formula  space group  system  method  remark  result  experiment
beta-NiUO₄  -  -  r2SCAN+SOC  -  maximum spin magnetic moment on a single atom 1.617 μB; maximum on-site orbital magnetic moment (absolute value) 0.096 μB  -
cristobalite-type germanium(IV) oxide (001)  P4₁2₁2  10.8 Å slab  r2SCAN+D3(BJ)  doubtful: it includes the strain energy of another functional's geometry  specific surface energy 1.79 J/m^2  -
2Ha-tantalum(IV) selenide  -  Sn_Ta defect, 1 of 8 replaced  DFT (LDA)  doubtful: the cell's symmetry or starting geometry may have kept it from a lower structure  mean density of states in a window of roughly ±0.4 eV centred on EF 0.642 states/eV per atom  -
Ti-Fe-In compound Ti₆FeIn₂  P6̄2m  Tiᵢ[0] defect, 27-atom supercell  hybrid DFT (HSE06)  -  mean density of states in a window of roughly ±0.4 eV centred on EF 0.703 states/eV per atom  -
YbB₆ (ytterbium hexaboride)  Pm3̄m  -  hybrid DFT (HSE06)  4f levels left out  computed lowest direct bandgap 0.186 eV  band gap 0.32 eV (cubic hexaboride (CsCl-type arrangement), single crystal, 30 K, ARPES with K-dosing and non-parabolic dispersion fits)
Mg-La compound Mg₂La  P6₃/mmc  Pb_Mg defect (site 1 of 2), 1 of 24 replaced  DFT (r2SCAN)  -  lattice parameter a 6.229 angstrom; cell parameter along the c axis 10.11 angstrom; ⟨d⟩ from the doped site to its 6 NNs 3.164 angstrom; relative change in mean atomic volume -0.229 %  -
MnWB₄ (manganese tungsten boride)  P2₁/m  -  PBEsol+DMFT  -  highest long-lived on-site d-electron moment in the paramagnetic (PM) phase 0.863 μB; largest instantaneous d-electron local moment 2.175 μB; mass enhancement m*/m 1.741  -
Mg₂NiBr₆ (magnesium nickel bromide)  C2/m  -  r2SCAN+D3(BJ)  doubtful  directionally averaged hole effective mass (harmonic mean) 1.065 m₀  -
Ni-In compound Ni₂In₃  P3̄m1  Re_Ni defect, 1 of 12 replaced  MS1  doubtful: it includes the strain energy of another functional's geometry  substitution energy E_sub 2.27 eV  -
PdPtTe₂Se₂  Pc  P_Te defect (next to 1 Pd, 2 Pt and 1 Se), 1 of 8 replaced  hybrid DFT (HSE06)  -  computed energy separation between the highest filled and lowest empty states 0.000 eV  -
Sc₂S₃ (discandium trisulfide)  Fddd  Ta_Sc defect (site 2 of 2), Ta doping level: 12.5%  TPSS  -  computed largest spacing between adjacent energy levels near the Fermi level 0.534 eV; computed energy separation between the highest filled and lowest empty states 0.000 eV  undoped Sc2S3 (Fddd): band gap 2.78 eV
Cs₂TeO₂F₄  C2/m  -  SevenNet-l3i5 (machine-learned potential)  -  shear modulus (VRH average) 4.34 GPa; Young's modulus E in the Hill approximation 11.70 GPa; Poisson's ratio (Voigt–Reuss–Hill average) 0.348; longitudinal sound velocity vl (polycrystalline) 2.072 km s⁻¹; polycrystalline transverse sound velocity 1.000 km s⁻¹; elastic-constant Debye temperature TD 120.7 K  -